TiMg2O3 in P-3m1, #164 / r2SCAN+U, by a search for non-collinear orders / net moment μ_net with unconstrained spin directions 0.00 μB per formula unit
FeP3N6 in Ibam / r2SCAN+rVV10 / volume 10.1 Å^3/atom
ScMnCdHoO6 in Pc, #7 / r2SCAN+U / ΔH_f -2.84 eV per atom
TlSbSeS in P21/m, #11, (001) surface / r2SCAN+rVV10 / ionization potential (IP) 4.22 eV
PdCuTe3 in P-3m1, #164 / r2SCAN+rVV10 / volume 24.3 Å^3/atom
Bi3Tl4Li8Sb in P-3m1, #164 / r2SCAN+rVV10 / ΔH_f -0.41 eV per atom
Mn2GaSi in P312 / DFT-r2SCAN / volume 13.8 Å^3/atom
Ca2GaNbN4 in I-4 / DFT-r2SCAN / shear modulus 31 GPa / E 85 GPa
MnFeSc2O6 in Ibca / r2SCAN+U / maximum local moment m_max 3.97 μ_B / saturation magnetization 0.00 T / FM stabilisation energy against the most favourable competing order -13 meV per magnetic atom
LiY2Cr3O12C2 in P-1, #2 / DFT-r2SCAN (remark: the magnetic order is undecided) / maximum local moment m_max 2.37 μ_B / saturation magnetization 0.00 T / FM stabilisation energy against the most favourable competing order -86 meV per magnetic atom
SrFeAlTiN2 in P21/m, (10-1) surface / DFT-PBEsol / specific surface energy 1.35 J/m^2
Fe8Nb3Zr in P-4m2, #115, (111) surface / DFT-r2SCAN / specific surface energy 2.70 J/m^2
NiMo5P2 in P42, #77 / r2SCAN+rVV10 / volume 13.8 Å^3/atom
BiCrMg2 in Cmcm, #63 / r2SCAN+rVV10 / magnetic moment per atom 0.00 μB per atom
KZn2Po2 in P21/c / DFT-r2SCAN / magnetic moment per atom 0.00 μB per atom
boron nitride in Pmc21, #26 / DFT-r2SCAN / volume 7.6 Å^3/atom; vs experimental value: BN (F-43m): volume 5.91 Å³/atom (diffraction)